Calculated properties

Formula & Symmetry & Case & expt. & Functional & Remark & Result \\
\hline
Mg1 O3 Ru1 & R$\bar{3}$ & - & - & PET-OMat-S (machine-learned potential) & - & atomic volume 11 Å³ per atom \\
Pb1 S1 & Cmcm & - & Pb1 S1 (B1, Fm-3m): formation enthalpy = -98.6 kJ/mol (298.15 K) & rev-vdW-DF2 & - & formation energy from the elements -0.6 eV/atom \\
TiSnS4 & P3m1 & - & - & vdW-DF-C09 & - & harmonic mean of the directional hole effective masses 0.724 m₀ \\
In1 O3 Sc1 & R3 & - & - & PBE & - & elastic stiffness coefficient c$_{33}$ 166.2 GPa; elastic stiffness coefficient c$_{44}$ 48.20 GPa \\
Ta3Ge5 & Pmmm & - & - & PET-OMat-S (machine-learned potential) & - & atomic volume 17 Å³ per atom \\
La5YO9 & P3m1 & - & - & PBEsol & doubtful & harmonic mean of the directional hole effective masses 2.907 m₀ \\
Ca2 Co1 Ni6 P4 & Pmn2$_{1}$ & - & - & PBE & - & net spin moment 0.0 Bohr magnetons per atom \\
Hf1 N4 Sr2 Zr1 & C2/m & - & - & vdW-DF-C09 & - & computed minimum direct band gap 0.663 eV \\
YSc2In3N6 & C2/m & +1.5% biaxial strain in the (010) plane & - & PBE & - & computed minimum direct band gap 1.984 eV \\
ordered KBr$_{0.5}$I$_{0.5}$ & P4/mmm & - & - & PET-OMAD-S (machine-learned potential) & - & atomic volume 39 Å³ per atom \\
Li2 Nb1 O6 Ta1 & R$\bar{3}$ & at 8 GPa & - & PBEsol & - & volumetric strain -4.787 % \\
tetragonal Zn$_{3}$P$_{2}$ & - & +1.6% uniaxial strain along [100] & unstrained Zn3P2 (P42/nmc): volume = 18.59 Å³/atom (diffraction) & PBE & - & atomic volume 19 Å³ per atom \\